Simulation summary

Hf2Zr3Ir3N in P63/mcm | a learned potential, Reuss's bound at 300 K, on a structure that the potential relaxed and DFT didn't | K_R (300 K, MLIP): 195.9 GPa
CsIO₃ in Pm3̄m | r2SCAN+rVV10 | calculated energy band gap: 0.0 eV [expt.: CsIO3 (R3m): band gap 4.2 eV (powder)]
Sn₁₆Pd₁₇Hf₁₇H₄ in I4̄ | a learned potential, on a structure that the potential relaxed and DFT didn't | equilibrium volume V_0 from ML force field relaxation only (no DFT relaxation): 19.52 A^3/atom | MLIP formation energy (MLIP-relaxed structure, no DFT relaxation): -0.714 eV/atom | machine-learned force field energy above the hull of competing phases (MLFF-optimised geometry, not optimised by DFT): 61 meV atom⁻¹
CuAs in P6₃/mmc | anisotropic Eliashberg theory in PBEsol | T_c (aniso. Eliashberg): 3.6 K
RaH₂ in P4/nmm | r2SCAN meta-GGA | V/N: 21 A^3/atom
Nb₃Al₂Li₃O₁₂ in R3 | r2SCAN meta-GGA | magnetization M: 0.0 μ_B/atom
Ti2O3(OH)2·2H2O in Pmn21 | r2SCAN meta-GGA | V/N: 9 A^3/atom
Cu₂LiGe in Fm3̄m | r2SCAN meta-GGA | intermediate principal plasma energy normalized to the largest: 1
CrTiC₂ in R3̄m | r2SCAN meta-GGA | V/N: 9 A^3/atom
Ba2NF in Pmmn | r2SCAN meta-GGA | enthalpy of formation: -1.9 eV/atom
SnK₂P₂ in Ibam, gap: HSE06, wavelength: 589, thickness: 500 | an independent-particle absorption spectrum (r2SCAN, shifted to HSE06's gap) | calculated absorption onset offset E_onset − E_g: 0.32 eV | polarization-dependent absorption edge shift: 0.12 eV | abs. coeff. (589 nm): 0.00 per μm | maximum theoretical power conversion efficiency (PCE) of a solar absorber layer 500 nm thick: 12.7 % | n(589 nm): 2.70 | Δn at 589 nm: 0.381
Al₄Au₄Lu in P4/mmm | DFT (PBE) | V/N: 18 A^3/atom
ScBiBr₆ in R3 | r2SCAN+rVV10 | enthalpy of formation: -1.4 eV/atom
Tl₅Rb₃ in C2/c | r2SCAN+rVV10 | enthalpy of formation: -0.1 eV/atom
Li2Ca2Se3 in R-3m | HSE06+D3 | V/N: 21 A^3/atom
NiPd2Be2 in I4/mmm | PBE, from the Fermi surface | average Drude plasma frequency: 5.85 eV